compound & symmetry & case & theory & remark & result & measured \\
\hline
Al$_{3}$InP$_{3}$As & Pmm2 & Ge dopant on a P site (site 3 of 3), 1 out of 12 & hybrid DFT (HSE06) & - & calculated maximum gap around the Fermi energy 1.560 eV; calculated occupied-unoccupied gap 0.000 eV & - \\
HgSrAs$_{2}$O$_{7}$ & P$\bar{1}$ & - & SOGGA & - & calculated maximum gap around the Fermi energy 1.556 eV; calculated occupied-unoccupied gap 1.556 eV & - \\
ZnCd$_{3}$Mg$_{2}$S$_{6}$ & P3m1 & Ag dopant on a Cd site (site 1 of 3), 1 out of 12 & DFT (r2SCAN) & doubtful: the moment doesn't fit the electron count, so bands are partly filled on this k-mesh & calculated maximum gap around the Fermi energy 1.895 eV; calculated occupied-unoccupied gap 0.000 eV & - \\
Ag$_{2}$SiS$_{3}$ & P2$_{1}$/c & Zn dopant on an Ag site (3-fold site), 1 out of 8 & DFT (r2SCAN) & - & calculated maximum gap around the Fermi energy 1.718 eV; calculated occupied-unoccupied gap 0.000 eV & - \\
Bi$_{2}$Sb$_{4}$Se$_{3}$Te$_{6}$ & P3m1 & - & HSE06+D3(BJ) & - & calculated maximum gap around the Fermi energy 0.401 eV; calculated occupied-unoccupied gap 0.401 eV & - \\
rock-salt SrO & - & Ag dopant on a Sr site, 1 out of 16 & hybrid DFT (HSE06) & - & calculated maximum gap around the Fermi energy 3.601 eV; calculated occupied-unoccupied gap 0.000 eV & undoped SrO (Fm-3m): band gap = 5.7 eV \\
Al$_{2}$InSc$_{3}$N$_{6}$ & P2/m & neutral Al monovacancy, 24 atoms per supercell & hybrid DFT (HSE06) & doubtful: the cell, or its vacuum, may be too small for this result & calculated maximum gap around the Fermi energy 1.228 eV; calculated occupied-unoccupied gap 0.333 eV; net spin magnetisation per cell 1 μ_B; maximum site-projected spin moment 0.300 μ_B & - \\
Sn3O4 & P21/c & Ti substituting for Sn (6-fold site), 1 in 12 & DSH & - & calculated maximum gap around the Fermi energy 2.861 eV; calculated occupied-unoccupied gap 2.861 eV & Sn3O4 (P21/c): band gap = 2.61 eV (nanostructure, diffuse reflectance) \\
AlIn$_{5}$As$_{6}$ & R3 & neutral Al-on-In antisite (site 1 of 3), 24 atoms per supercell & hybrid DFT (HSE06) & - & calculated maximum gap around the Fermi energy 0.848 eV; calculated occupied-unoccupied gap 0.848 eV & - \\
HfCaS$_{3}$ & Pnma & Bi dopant on a Hf site, 1 out of 8 & hybrid DFT (HSE06) & - & calculated maximum gap around the Fermi energy 1.973 eV; calculated occupied-unoccupied gap 0.000 eV & - \\
Cs2Pt3Te4 & Fmmm & - & hybrid DFT (HSE06) & - & calculated maximum gap around the Fermi energy 1.841 eV; calculated occupied-unoccupied gap 1.841 eV & - \\
AgHg2InS4 & I-42m & Zn substituting for Hg, 1 in 8 & r²SCAN+D3(BJ) & - & calculated maximum gap around the Fermi energy 0.413 eV; calculated occupied-unoccupied gap 0.413 eV & - \\